{"compound": "Mn8Ir9Ga2", "space_group": "P4mm", "method": "r2SCAN", "volume [Å³/atom]": 14.2}
{"compound": "Cl9 In2 Ta3", "space_group": "C2/m", "method": "r2SCAN+rVV10", "volume [Å³/atom]": 24.7}
{"compound": "TiWBe4B4", "space_group": "Cmmm", "method": "r2SCAN", "volume [Å³/atom]": 8.2}
{"compound": "Fe2 Ir1 Ni1 Pt1", "space_group": "P2/m", "method": "r2SCAN", "volume [Å³/atom]": 13.1}
{"compound": "H3 Mn1 N1 Se1", "space_group": "P2_1/m", "method": "r2SCAN+rVV10", "volume [Å³/atom]": 14.7}
{"compound": "L10 CoNi", "space_group": "P4/mmm", "method": "PBE", "volume [Å³/atom]": 10.9}
{"compound": "NaSr2ReO6", "space_group": "P21/c", "method": "r2SCAN", "volume [Å³/atom]": 13.5}
{"compound": "Ti4Nb9", "space_group": "I4/m", "method": "r2SCAN", "volume [Å³/atom]": 17.7}
{"compound": "Al1 Te2 Tl1", "space_group": "I-4m2", "method": "r2SCAN", "volume [Å³/atom]": 32.5}
{"compound": "Hg", "space_group": "P63/mmc", "method": "PBE", "volume [Å³/atom]": 31.3, "lab value": "Hg (P21/c): volume 45.13 Å³/atom (diffraction)"}
{"compound": "Lu1 Si1 Zn1", "space_group": "P-6m2", "method": "r2SCAN", "volume [Å³/atom]": 18.4}
{"compound": "PbS2 (lead disulfide)", "space_group": "P-3m1", "method": "r2SCAN+rVV10", "volume [Å³/atom]": 24.3}